Simulation summary

r2SCAN+rVV10 predicts that Sn2SiS6 (C2/c, #15) has a mean atomic volume of 26 Å^3/atom.
r²SCAN gives ceria (CeO2) (Fm-3m) a mean atomic volume of 13 Å^3/atom. As measured, it has a volume of 13.19 Å³/atom (295 K, diffraction).
r2SCAN+rVV10 predicts that BiHg3Cs (I4mm, #107) has a mean atomic volume of 33 Å^3/atom.
r2SCAN+rVV10 predicts that SnBeAg2Se4 (I-42m, #121) has a mean atomic volume of 24 Å^3/atom.